First-principles data

compound & space group & case & functional & remark & result & experiment \\
\hline
RhTe2 (rhodium ditelluride) & Pnnm & - & AM05 & - & density of electronic states g(E) within roughly 0.2 eV on either side of the Fermi level 0.723 states/eV per atom & - \\
3R-NbS2 & R3m & sheet, 1 layer & PBE & doubtful: it includes the strain energy of another functional's geometry & ΔE_f -1.1 eV per atom & - \\
HfO2 (hafnia) & - & (100) thin film, about 8 Å thick, with Se for the outermost O & r2SCAN & - & conduction band minimum below the vacuum level 4.8 eV & - \\
ScInN2 & Pmmn & - & PET-MAD-S 1.6 (machine-learned potential) & without LO-TO splitting & highest optical phonon frequency at Γ 594 cm-1 & - \\
demicheleite-(I) (BiSI) & Pnma & Se substituting for S, 1 in 8 & PBE+D3(BJ) & - & lattice parameter a 8.481 Å; unit-cell parameter b 4.165 Å; lattice parameter c 10.22 Å; ⟨d⟩ from the doped site to its 3 NNs 2.814 Å; per-atom volume change ΔV/V_0 0.963 % & - \\
BaCu & P63/mmc & - & PBE & doubtful: the average over energy may be far from the value at the Fermi level itself, and can even change the other way & density of electronic states g(E) within roughly 0.4 eV on either side of the Fermi level 0.784 states/eV per atom & - \\
SnSi2 & F222 & under +1.6% of biaxial strain in the (110) plane & PBEsol & - & lattice parameter a 5.713 Å; unit-cell parameter b 5.892 Å; lattice parameter c 17.71 Å & - \\
GeSiN2O & Cm & Sb(Si) center, 1 in 6 & mBJ & - & calculated max. energy gap near E_F 1.685 eV; calculated energy separation between the highest filled and lowest empty states 1.601 eV & - \\
ordered Zn2Ge0.5Si0.5O4 & P3m1 & N(O) center (site 3 of 4), 1 in 16 & PBEsol & - & calculated max. energy gap near E_F 1.484 eV; calculated energy separation between the highest filled and lowest empty states 0.000 eV & - \\
CrB-type calcium monosilicide & - & - & PBE & - & lattice parameter a 4.546 Å; unit-cell parameter b 10.75 Å; lattice parameter c 3.897 Å; D_calc 2.377 g cm⁻³; mean nearest-neighbour distance 2.769 Å; closest atom–atom distance 2.450 Å & a = 4.59, b = 10.795, c = 3.91 Å (diffraction, on the paper's own axes), density = 2.386 g/cm³ (X-ray) \\
Zr2NbCN2 & Imm2 & O(N) center (site 2 of 2), 1 in 10 & SevenNet-l3i5 (machine-learned potential) & - & substitution energy E_sub -1.3 eV & - \\
Ni2B (dinickel boride) & I4/mcm & neutral N(i) center, 24-atom cell & r2SCAN & - & density of electronic states g(E) within roughly 0.4 eV on either side of the Fermi level 0.508 states/eV per atom & - \\
PtSeTe & P3m1 & (11-20) surface, 9.8 Å film & PBEsol & - & density of electronic states g(E) within roughly 0.2 eV on either side of the Fermi level 0.289 states/eV per atom & - \\
ordered PtGe0.5Si0.5 & Pmn21 & (100) surface plane, 5.5 Å film & PBE & - & WF 4.7 eV & - \\
Ga2BAs3 & P3m1 & (11-20) surface plane, 5.8 Å film & r2SCAN & - & mean nearest-neighbour distance 2.246 Å; film thickness (nucleus to nucleus) 4.543 Å; closest atom–atom distance 2.029 Å & - \\
Ga3PAs2 & Imm2 & (100) surface plane, 5.9 Å film & revPBE+D3(BJ) & - & calculated smallest valence-to-conduction band gap at the same k-point 0.831 eV & - \\